PBE predicts that a neutral W vacancy defect (Vac_W) (site 2 of 2) in W4Ta3 (space group R3, no. 146) (35-atom cell, W-rich growth conditions) has a formation energy E_f of 3.94 eV.
PBEsol predicts that Ni2CoRu (space group Cm, no. 8) has an atomic volume of 11.3 A^3/atom.
Experimentally, MoZnSr2O6 (I4/m) has a band gap of 2.7 eV (powder, diffuse reflectance). HSE06 predicts that tetragonal MoZnSr2O6 has a calculated largest Eg near the Fermi energy of 3.597 eV and a calculated occupied-unoccupied gap of 3.597 eV.
SevenNet-l3i5+D3(BJ) (machine-learned potential) gives a sheet of 4H-SnS2 (space group P63mc) (1 layer) a ΔEf of -0.46 eV per atom.
revPBE predicts that a neutral As vacancy defect (Vac_As) in icosahedral boron arsenide (B6As) (56 atoms per supercell) has a cell spin magnetic moment of 0.989 Bohr magnetons and a max. atomic spin moment ms of 0.193 Bohr magnetons.
LDA gives NiCoZrSi2 (100) (space group I-4m2, no. 119) (slab thickness = 7.4 Å) an E_vac − EF of 4.60 eV.
r²SCAN+D3(BJ) predicts that a neutral Sb vacancy defect (Vac_Sb) (site 2 of 3) in a sheet of Sb3GaSe4Te2 (20 atoms per supercell) (remark: doubtful) has an E_vac − EF of 5.52 eV.
Experimentally, bulk NaNbO3 (Pbcm) has a band gap of 3.4 eV (photoconductivity). PBE0@PBE gives the (11-20) surface of NaNbO3 (sodium metaniobate) (space group R3c, no. 161) (slab thickness = 10.8 Å) a calculated electronic band gap of 5.20 eV.
PBE gives wurtzite aluminum monophosphide (10-10) (space group P6_3mc, no. 186) (slab thickness = 10.0 Å) a surface energy γ of 0.79 J m⁻².
HSE06@PBE predicts that a neutral Se-on-S antisite in Pb4SSe3 (space group P4/mmm) (32-atom cell) has a calculated largest Eg near the Fermi energy of 0.632 eV and a calculated occupied-unoccupied gap of 0.632 eV.
r2SCAN gives the (010) surface of Al3Ga3As4Sb2 (space group Cm) (6.3 Å film) a conduction band minimum below the vacuum level of 4.74 eV.
r²SCAN+rVV10 gives a two-dimensional structure of ordered W0.5Mo0.5Te2 (space group Cm, no. 8) (4-layer-thick film) (remark: doubtful) a conduction band minimum below the vacuum level of 4.00 eV.
Experimentally, MgSiO3 (enstatite, Pbca) has a band gap of 8.8 eV (300 K, normal-incidence specular reflectance). HSE06@PBE predicts that akimotoite (magnesium metasilicate) (space group R-3, no. 148) has a calculated electronic band gap of 8.30 eV.
Experiment gives bulk PbFCl (P4/nmm) an optical gap of 4.59 eV (single crystal, transmission edge). HSE06@PBE gives the (100) surface of matlockite (PbFCl) (slab thickness = 8.0 Å) a calculated smallest direct gap of 4.899 eV.
PBEsol gives F on the O site (F_O) in Bi2O2S (bismuth oxysulphide) (space group I4/mmm, no. 139) (1 in every 10 substituted) a calculated largest Eg near the Fermi energy of 0.716 eV and a calculated occupied-unoccupied gap of 0.000 eV.
PBE gives As on the Se site (As_Se) in a sheet of VSe2 (vanadium(IV) selenide) (with 7.14% arsenic) an electronic DOS in a window of about ±0.4 eV centered on the Fermi energy of 0.595 states/eV per atom, a spin polarisation near the Fermi level of 8.85 %, a cell spin magnetic moment of 4.607 Bohr magnetons and a max. atomic spin moment ms of 0.750 Bohr magnetons.
HSE06@PBE gives a sheet of Bi2SSeTe (space group R3m) (1 layer) a calculated electronic band gap of 1.52 eV.
Experiment gives bulk Si (BC8, Ia-3) a band gap of 0.03 eV (direct). r2SCAN predicts that BC8 elemental silicon (001) (H-capped slab of thickness 6.7 Å) has a calculated electronic band gap of 1.04 eV.
MACE-MPA-0 (machine-learned potential) gives Li16TaNbP8O (space group R3) an atomic volume of 16.0 A^3/atom.
PBEsol gives TaTiGe2 (010) (space group Amm2, no. 38) (slab thickness = 6.0 Å) an electronic DOS in a window of about ±0.2 eV centered on the Fermi energy of 0.914 states/eV per atom.
r2SCAN predicts that Sb substituting for Sn in CdSnTe3 (space group R3m) (14.3% Sb) has a unit cell dimension a of 4.349 Å, a c lattice constant of 28.07 Å, a ⟨dNN⟩ (dopant site, 6-fold coordination) of 3.111 Å and a lattice volume change on a per-atom basis of 0.178 %.
PBEsol predicts that the (100) surface of stishovite (silicon(IV) oxide) (space group P4_2/mnm, no. 136) (slab thickness = 10.5 Å) has a mean nearest-neighbour distance of 1.749 Å, a height difference between the highest and lowest nuclei in the film of 10.24 Å and a minimum nearest-neighbour distance of 1.701 Å.
In experiments on Si0.5Ge0.5 (alloy, amorphous), the optical gap is 1.45 eV (film, hydrogenated a-Si,Ge:H, about 50 at.% Ge, glow discharge, Tauc plot). revTPSS gives zincblende Si0.5Ge0.5 (110) (space group F-43m, no. 216) (H-capped slab of thickness 5.9 Å) a calculated electronic band gap of 1.55 eV.
PBEsol predicts that a neutral Se-on-S antisite defect (Se_S) in ordered PbS0.5Se0.5 (space group Pmmm, no. 47) (+0.75% equibiaxial strain in (100) ∥ cubic {110}, supercell size: 32 atoms) has an average nearest-neighbor outward relaxation at the defect site of 0.049 Å and a maximum atomic displacement in the host lattice of 0.051 Å.
PBEsol predicts that ordered Ge0.5SiSn0.5C (100) (space group I-4m2, no. 119) (slab thickness = 3.5 Å) has a conduction band minimum below the vacuum level of 3.63 eV.
MS2 predicts that Hg3Cd3S3Te2Se (space group P31m, no. 157) (remark: doubtful: it includes the strain energy of another functional's geometry) has an excess enthalpy over a mechanical mixture of P3m1 CdHgSTe and P3m1 CdHgSSe of -0.497 meV/atom.
PBE+D3(BJ) predicts that ReLi2Cl6 (space group R-3, no. 148) has a unit cell dimension a of 6.168 Å, a c lattice constant of 17.15 Å, a mass density of 3.640 g cm⁻³, a mean nearest-neighbour distance of 2.402 Å and an average layer-to-layer distance of 5.717 Å.
PBE predicts that a neutral C vacancy defect (Vac_C) (next to 3 Si and 1 Sn) in ordered SnSi1.5Ge0.5C2 (space group P3m1, no. 156) (40 atoms per supercell) has an average nearest-neighbor outward relaxation at the defect site of -0.058 Å and a maximum atomic displacement in the host lattice of 0.410 Å.
LDA predicts that MgNa4Te2Cl2 (space group I4/mmm, no. 139) has an atomic volume of 24.0 A^3/atom.
LDA gives ordered ZnSi0.25Ge0.75N2 (space group P1, no. 1) a mass density of 5.961 g cm⁻³, a mean nearest-neighbour distance of 1.852 Å, a unit cell dimension a of 5.108 Å, a lattice parameter b of 5.354 Å, a c lattice constant of 6.311 Å and an average distance between Ge and its 4 nearest neighbours of 1.849 Å.
PBE+D3(BJ) predicts that a two-dimensional structure of 2H-tantalum disulphide (3-layer-thick film) has a cleavage energy of 0.59 J m⁻².
LDA gives the (110) surface of Fe2CoCu (space group Pmmm) (8.0 Å film) (remark: doubtful) an electronic DOS in a window of about ±0.2 eV centered on the Fermi energy of 1.084 states/eV per atom and a spin polarisation near the Fermi level of -41.95 %.